When a Ni atom occupying a Pt lattice site (Ni_Pt) in cubic PtHg4 (Im-3m, no. 229) (1 in 5) is calculated with PBEsol, the lattice parameter a is 6.206 Å, the average bond length at the dopant site (8 nearest neighbors) is 2.619 Å and the change in average atomic volume is -1.848 %. We ran PBEsol on Mg2Y Laves phase and found that its lattice parameter a is 6.002 Å and its unit-cell parameter c is 9.744 Å. Experiment gives Mg2Y (P63/mmc) a = 6.02, c = 9.74 Å (diffraction).